Task: estimate the PBEsol result for CmO₂ [Fm-3m, #225] (-1% biaxial strain in the (111) plane).
Answer: magnetic moment 2.00 μ_B/atom

Task: estimate the AM05 result for Li4OBr2 [I4/mmm] (+1% biaxial strain in the (110) plane) (remark: doubtful).
Answer: orientationally averaged effective hole mass (harmonic average) 1.780 m_e

Task: estimate the HSE06 result for InGaS₃ [P6₁, #169].
Answer: calculated smallest direct gap 3.271 eV
In the lab, it shows a band gap of 2.73 eV (imaging spectroscopic ellipsometry).

Q: What does LDA give for NpCo₂Ge₂ [I4/mmm, #139]?
A: The enthalpy of formation is -0.22 eV per atom.

Q: What does HSE06 give for Zr₂CoPtSi₂ [C2/m, #12]?
A: The calculated E_gap is 0.00 eV.

Q: What does HSE06 give for K2NaBi [P63/mmc]?
A: The enthalpy of formation is -0.46 eV per atom.

Q: What does PET-OMat-S (machine-learned potential) give for RuNi₂Cu₂Al₅ [P4mm, #99]?
A: The average volume per atom is 12.8 Å^3/atom.

Task: estimate the PBEsol result for manganese carbodiimide [P-6m2, #187].
Answer: largest local spin magnetic moment μ_spin 3.981 μB

Q: What does PBEsol give for PbZn4S5 [I4/mmm]?
A: The electronic DOS in a window of about ±0.2 eV centered on the Fermi energy is 0.123 states/eV per atom.

Task: estimate the r²SCAN0 result for La2C2N4O [C2/c].
Answer: calculated smallest direct gap 5.869 eV

Q: What does r²SCAN+rVV10 give for NbMoTe₄ [Amm2, #38] (+0.8% uniaxial strain along [100])?
A: The electronic DOS in a window of about ±0.2 eV centered on the Fermi energy is 0.527 states/eV per atom, the E(ε) − E(0) is 0.517 meV per atom and the uniaxial stress (tension positive) is 0.823 GPa.

Task: estimate the PBEsol result for NaHgSe [C2/m, #12] (+1% uniaxial strain along [001]) (remark: doubtful).
Answer: effective mass of electrons 0.21 m_e

Task: estimate the HSE06 result for MgCd₂Zn₃S₆ [P3m1, #156] (P3m1 order with 21% unlike pairs).
Answer: energy relative to the P3m1 ordering with 14% unlike pairs 0.340 meV per atom

Q: What does r2SCAN give for Co₆Sn₅Al [Cmmm, #65]?
A: The average volume per atom is 14.6 Å^3/atom.

Task: estimate the r2SCAN result for Ir₂PtAl₃ [P4/mmm, #123].
Answer: enthalpy of formation -1.04 eV per atom

Task: estimate the HSE06 result for V₁₅Co [Cmmm, #65].
Answer: calculated E_gap 0.00 eV

Task: estimate the HSE06+D3(BJ) result for CH2ClI [Pna21] (at 4 GPa).
Answer: calculated E_gap 4.01 eV

Q: What does HSE06 give for In₅Al₃P₄Sb₄ [R3m, #160] (+1.6% biaxial strain in the (0001) plane)?
A: The calculated E_gap is 0.21 eV.

Q: What does LDA give for Pt₃In [I4/mmm, #139]?
A: The average volume per atom is 15.8 Å^3/atom.
Experimentally, Pt3In (Pm-3m) has a volume of 15.86 Å³/atom (diffraction).

Q: What does vdW-DF3-opt2 give for Rh₂CuGe [Fm-3m, #225]?
A: The bulk elastic modulus is 218 GPa.

Task: estimate the PBEsol result for BaSrFe₂O₆ [P4/mmm, #123] (spins 120° spiral) (remark: doubtful).
Answer: energy difference E − E(ferromagnetic start) 30.61 meV per Fe atom

Q: What does r2SCAN give for Ti₂TaAl [P4/mmm, #123]?
A: The average volume per atom is 16.9 Å^3/atom.

Task: estimate the BEEF-vdW result for Ru₄IrCo [P3m1, #156] (-2.4% uniaxial strain along [11-20]).
Answer: average volume per atom 13.4 Å^3/atom

Task: estimate the GW (G₀W₀@r²SCAN) result for BaGe₃Te₄ [Pm, #6].
Answer: photon energy at which the absorption coefficient reaches 10 μm⁻¹ 1.600 eV, reflectivity at 589 nm 43.37 %, real part of the complex refractive index at 589 nm 4.391, extinction coefficient at 589 nm 1.398, real part of the complex refractive index at 193 nm 1.217 and extinction coefficient at 193 nm 2.042